First-principles data

When PbSnO₃ (space group Amm2) is calculated with DFT (r2SCAN), the computed smallest direct gap is 2.512 eV. In the lab, PbSnO3 (Fd-3m) shows a band gap of 2.8 eV (powder, UV-vis diffuse reflectance).
We ran GFN1-xTB (tight binding) on WMo₂S₆ (space group Cm) ((001) plane strained biaxially by +3%) and found that its computed smallest direct gap is 0.771 eV.
When BAlP2 (space group R3m) is calculated with DFT (PBEsol), the computed smallest direct gap is 1.455 eV.
When GaAlBN₃ (space group C222₁) is calculated with HSE06@PBE, the computed smallest direct gap is 4.706 eV.
When YGa₂N₃ (space group C2/c) is calculated with DFT (r2SCAN), the computed smallest direct gap is 2.128 eV.
When 2H-SiC (space group P6₃mc) (hexagonal wurtzite as starting point) is calculated with PW91, the computed smallest direct gap is 3.967 eV. In experiments on SiC (3C, F-43m), the smallest direct gap is 6.0 eV (298 K).
We ran hybrid DFT (HSE06) on HfSnO₄ (space group Cmmm) and found that its computed smallest direct gap is 3.847 eV.
When BAsO4 (space group P21) (at 15 GPa) is calculated with PBEsol+D3(BJ), the computed smallest direct gap is 3.896 eV.
We ran SCAN on SnGe2Si3N8 (space group Pm) (at 15 GPa) and found that its computed smallest direct gap is 3.055 eV.
We ran PBE0@PBE on Li₂TaNbO₆ (space group C2) (uniaxial strain ∥ [010]: -1%) and found that its computed smallest direct gap is 6.507 eV.
When pyrite-type SnO₂ (at p = 8 GPa) is calculated with optB88-vdW, the computed smallest direct gap is 0.555 eV. In the lab, SnO2 (P42/mnm) at ambient pressure shows a band gap of 3.6 eV (300 K, optical).
We ran rVV10 on TiPBr (space group P6̄m2) ((0001) plane strained biaxially by -0.75%) (remark: doubtful: the gap is so narrow that the bands may be crossed or inverted) and found that its computed smallest direct gap is 0.235 eV.
When GaAlPAs (space group R3m) (-0.5% biaxial strain in the (11-20) plane) is calculated with HSE06@PBE, the computed smallest direct gap is 2.118 eV.
When wurtzite AlSb (space group P63mc) is calculated with DFT (r2SCAN), the computed smallest direct gap is 1.381 eV. When AlSb (zincblende, F-43m) is measured, the smallest direct gap is 2.3 eV (295 K, critical point E0, electroreflectance).
When K2TaNbO6 (space group R3m) (-1.5% biaxial strain in the (0001) plane) is calculated with DFT (r2SCAN), the computed smallest direct gap is 2.485 eV.
When NaLiAs₂Se₄ (space group Cm) (+2% [010] uniaxial strain, lateral dimensions fixed) is calculated with hybrid DFT (HSE06), the computed smallest direct gap is 0.915 eV.